Computed values

1. L10 CoPt [P4/mmm, no. 123]: SCAN density of states within about 0.2 eV of the Fermi energy 0.719 states/eV per atom, spin polarisation of the electronic states near the Fermi level -58.50 %, largest local spin magnetic moment μ_spin 2.196 μ_B [expt.: ordered moment = 1.7 μB (for Co, on a powder)]
2. high-temperature clinoenstatite (MgSiO3): DFT (PBE) calculated bandgap energy 4.59 eV [expt.: MgSiO3 (enstatite, Pbca): band gap = 8.8 eV (300 K, normal-incidence specular reflectance)]
3. monoclinic Al2GeSiO7 [Cm, no. 8], under biaxial strain of -0.75% in the (001) plane: DFT (PBEsol) strain energy per atom 1.182 meV atom⁻¹, mean in-plane stress σ∥ (positive = tensile) -2.130 GPa
4. L12 AuNi3: MACE-MPA-0 (machine-learned potential) heat of formation 0.10 eV/atom